## Heusler TiFe2Sn (Fm-3m), -1% biaxial strain in the (001) plane
PBEsol results
V/N: 13.1 Å3/atom
experiment: unstrained TiFe2Sn (Fm-3m): volume = 14.01 Å³/atom (diffraction)

## tetragonal FeNi (P4/nmm, no. 129), +2% biaxial strain in the (110) plane
PET-OMat-S (machine-learned potential) results
V/N: 11.3 Å3/atom
experiment: unstrained FeNi (P4/mmm): volume = 11.49 Å³/atom (diffraction)

## trigonal ordered HgS0.5Te0.5 (P3m1, no. 156)
PBE results
V/N: 32.2 Å3/atom

## orthorhombic VTaO5 (Cmmm, no. 65)
PBEsol results
V/N: 17.1 Å3/atom
experiment: VTaO5 (Pnma): volume = 16.19 Å³/atom (diffraction)

## wurtzite zinc telluride (P63mc, no. 186)
LDA results
V/N: 27.3 Å3/atom
experiment: volume = 27.59 Å³/atom (diffraction)

## cubic sodium arsenide (Na3As) (Fm-3m, no. 225)
PBE+D3 results
V/N: 21.8 Å3/atom
experiment: Na3As (P63/mmc): volume = 25.17 Å³/atom (diffraction)

## rhombohedral GeSi2N4 (R3m, no. 160), +1.2% uniaxial strain along [1-100]
GFN1-xTB (tight binding) results
V/N: 9.5 Å3/atom

## monoclinic PtNbS4 (P2/m, no. 10), at 1 GPa
LDA results
V/N: 17.8 Å3/atom

## CuAu-ordered InGaSb2 (P-4m2), -1% biaxial strain in the (001) plane
PBE+D3(BJ) results
V/N: 31.6 Å3/atom

## trigonal In4Te2SeS (P3m1, no. 156), +1.5% biaxial strain in the (0001) plane
PET-MAD-S 1.6+D3(BJ) (machine-learned potential) results
V/N: 32.0 Å3/atom

## marcasite-type osmium diantimonide, +2% uniaxial strain along [100]
LDA results
V/N: 20.9 Å3/atom
experiment: unstrained OsSb2 (Pnnm): volume = 21.24 Å³/atom (298 K, diffraction)

## monoclinic H4SnN2F2 (C2/m, no. 12)
MACE-MPA-0+D3(BJ) (machine-learned potential) results
V/N: 9.6 Å3/atom
experiment: volume = 9.46 Å³/atom (293 K, diffraction)

## orthorhombic zirconium silicate (ZrSiO4) (Cmmm, no. 65)
PBE results
V/N: 10.6 Å3/atom
experiment: ZrSiO4 (I41/amd): volume = 10.86 Å³/atom (diffraction)

## tetragonal ZrHfGe2O8 (I-4m2, no. 119), -4.5% biaxial strain in the (001) plane
SevenNet-l3i5 (machine-learned potential) results
V/N: 11.3 Å3/atom

## monoclinic Nb2ZrHfO8 (Pm, no. 6)
PBEsol results
V/N: 10.9 Å3/atom

## trigonal ZnCdMgO3 (P3m1, no. 156)
PBE results
V/N: 13.7 Å3/atom

## high quartz (silica), -3% biaxial strain in the (0001) plane
PBEsol results
V/N: 13.5 Å3/atom
experiment: unstrained SiO2 (P6222): volume = 13.23 Å³/atom (diffraction)

## trigonal Zn8CdMgO10 (P3m1, no. 156), +1% uniaxial strain along [1-100]
PBEsol results
V/N: 12.3 Å3/atom

## rhombohedral ordered Sc0.6In0.4N (R-3m, no. 166), +2% uniaxial strain along [0001]
PBEsol results
V/N: 11.9 Å3/atom

## ZrTaVSi6 (P2)
PBE results
V/N: 14.7 Å3/atom

## AgNiAsCl (R3m)
PBE results
V/N: 18.7 Å3/atom

## monoclinic InAuI4 (C2/m, no. 12)
BLYP+D3 results
V/N: 37.7 Å3/atom

## In4PAsSb2 (Fmm2)
LDA results
V/N: 29.8 Å3/atom

## AuCu3-type In3Y (Pm-3m, no. 221)
PBEsol results
V/N: 23.9 Å3/atom
experiment: volume = 24.33 Å³/atom (diffraction)